Formula, Space group, Case, Functional, Calculated band gap [eV], experimental value
Heusler Co₂MnGa, Fm3̄m, "+2% equibiaxial strain in (111), other strain components zero", DFT-PBEsol, 0.00, "unstrained Co2MnGa (L2_1 full Heusler, Fm-3m): band gap = 0 eV (metallic, no gap)"
CdSn₃O₄, Amm2, "+2% equibiaxial strain in (001), other strain components zero", v2-sregTM, 0.00, -
chalcopyrite BeSiN₂, -, -1% biaxial strain parallel to (110), hybrid DFT (HSE06), 4.81, -
ZrMnCoGe, F4̄3m, -1.5% biaxial strain parallel to (001), B3LYP+SOC, 1.36, -